{"formula": "AgCu2Al", "sg": "R3m", "case": "at 1.5 GPa", "xc": "EAM (force field)", "V/N [Å³ per atom]": 14.3}
{"formula": "ZrTi2", "sg": "P6/mmm", "xc": "r²SCAN", "V/N [Å³ per atom]": 19.3}
{"formula": "TlPbI2Br", "sg": "No. 123", "case": "pressurized to 1.5 GPa", "xc": "PET-MAD-S 1.6 (machine-learned potential)", "V/N [Å³ per atom]": 43.1}
{"formula": "L1₁-ordered PtCu", "xc": "PBEsol", "V/N [Å³ per atom]": 13.4}
{"formula": "In5AlP4As2", "sg": "P3m1", "xc": "GFN1-xTB (tight binding)", "V/N [Å³ per atom]": 25.8}
{"formula": "CePtSi2", "sg": "No. 63", "case": "(100) biaxial strain, ε = -1%", "xc": "CHGNet 0.3.0 (machine-learned potential)", "V/N [Å³ per atom]": 18.7, "experiment": "unstrained CePtSi2 (Cmcm): volume = 18.99 Å³/atom (diffraction)"}
{"formula": "Pb", "sg": "No. 227", "case": "pressurized to 1.5 GPa", "xc": "PBE+rVV10L", "V/N [Å³ per atom]": 40.5, "experiment": "Pb (Fm-3m) at ambient pressure: volume = 30.33 Å³/atom (diffraction)"}
{"formula": "Al2InGaO6", "sg": "P-6m2", "xc": "PBE", "V/N [Å³ per atom]": 11.2}
{"formula": "KYSn2O6", "sg": "No. 123", "xc": "MACE-MPA-0 (machine-learned potential)", "V/N [Å³ per atom]": 13.5}
{"formula": "As2SeTe2", "sg": "No. 12", "xc": "PBE+D3(BJ)", "V/N [Å³ per atom]": 25.5}
{"formula": "In2GaSb2As", "sg": "No. 44", "xc": "PBEsol", "V/N [Å³ per atom]": 30.3}
{"formula": "Ca3Hf3Ge2C2", "sg": "No. 115", "xc": "r²SCAN", "V/N [Å³ per atom]": 19.6}